Computed values

According to hybrid DFT (HSE06), La4Cd4SiGe3 in C2 has a calculated band gap of 0.0 eV.

At the DFT (LDA) level, Y5Ge3 in P6_3/mcm (at 1.5 GPa) shows a calculated band gap of 0.0 eV. Measurements on Y5Ge3 (P63/mcm) at ambient pressure find a band gap of 0 eV (metallic, no gap).

At the hybrid DFT (HSE06) level, A15 V3Co (+3% uniaxial strain along [110]) shows a calculated band gap of 0.0 eV.

At the OFR2 level, ZnZrF6 (zinc hexafluorozirconate) in P-31c (on the lattice of ZnTiF6) shows a calculated band gap of 5.8 eV.

According to hybrid DFT (HSE06), BaCaMnO4 in I4mm (on the lattice of BaSrMnO4) has a calculated band gap of 2.0 eV.

According to rev-vdW-DF2, In2B3N4As in Imm2 (+3% biaxial strain in the (001) plane) has a calculated band gap of 0.0 eV.

According to M08-SO, KAlTe2 in P4_2/m (+3% biaxial strain in the (001) plane, other dimensions held) has a calculated band gap of 4.3 eV.

According to DFT (PBEsol), PtBr3 in P321 has a calculated band gap of 0.0 eV.

According to hybrid DFT (HSE06), NbGe2 (niobium digermanide) in I4/mmm (+1.5% biaxial strain in the (001) plane) has a calculated band gap of 0.0 eV. When unstrained NbGe2 (P6222) is measured, the band gap is 0 eV (a metal, no gap).

At the HISS level, VMo3 in Fm-3m (at 5 GPa) shows a calculated band gap of 0.0 eV.

According to hybrid DFT (HSE06), Ir2C in Pnnm has a calculated band gap of 0.0 eV.

At the hybrid DFT (HSE06) level, WRu2Ga in P4/mmm shows a calculated band gap of 0.0 eV.

At the HSEsol level, Fe6Co in R-3m shows a calculated band gap of 0.0 eV.

According to DFT (r2SCAN), NiCo4Pd in P3m1 has a calculated band gap of 0.0 eV.

At the DFT (PBEsol) level, NbIr2Al5 in I4/mmm shows a calculated band gap of 0.0 eV.

At the WC level, NaCa2Ga4 in Immm (-2.25% biaxial strain in the (100) plane) shows a calculated band gap of 0.0 eV.

According to hybrid DFT (HSE06), Ir2Pd2CoNi3Si4 in Fmm2 (+1.5% shear strain between [010] and [100]) has a calculated band gap of 0.0 eV.

At the HISS level, Ni5AgSe in P4/mmm shows a calculated band gap of 0.0 eV.

According to r2SCAN+rVV10, BaPtZnGa2 in I-4m2 has a calculated band gap of 0.0 eV.

At the Hartree-Fock level, Ba2MgN6Si6O6 in R-3 shows a calculated band gap of 13.4 eV.

At the DFT (PBEsol) level, TiO2 (titanium dioxide) in I4_1/a (on the lattice of NbO2) shows a calculated band gap of 2.2 eV. When unstrained TiO2 (anatase, I41/amd) is measured, the band gap is 3.28 eV (commercial powder, 9 m2/g).

According to DFT (PBEsol), LuBiC3N6 in R3 (-2% biaxial strain in the (0001) plane) has a calculated band gap of 2.6 eV.

According to DFT (r2SCAN), AgAuIn2S4 in P222_1 has a calculated band gap of 0.2 eV.

At the rev-vdW-DF2 level, Se2S in P2_1 (at 4 GPa) shows a calculated band gap of 1.1 eV.

According to DFT (LDA), HfMo3C2N2 in C2/m has a calculated band gap of 0.0 eV.

At the evGW0@r2SCAN level, GaNbF8 in Cmmm shows a calculated band gap of 8.5 eV.

According to hybrid DFT (HSE06), C5OsSe5 in C2/c has a calculated band gap of 1.7 eV.

At the SG4 level, MgLuAg2 in P4/mmm shows a calculated band gap of 0.0 eV.

According to MVS, Sr2UCu2S5 in C2/m has a calculated band gap of 1.0 eV.

According to DFT (PBEsol), PdGeS in Pca2_1 (+0.75% biaxial strain in the (010) plane) (remark: doubtful: the gap is so narrow that the bands may be crossed or inverted) has a calculated band gap of 0.1 eV.

At the HSE06@PBE level, NaAuCl4 in P2_1/c shows a calculated band gap of 2.7 eV.

According to hybrid DFT (HSE06), HfTi2Zn3 in P4/mmm has a calculated band gap of 0.0 eV.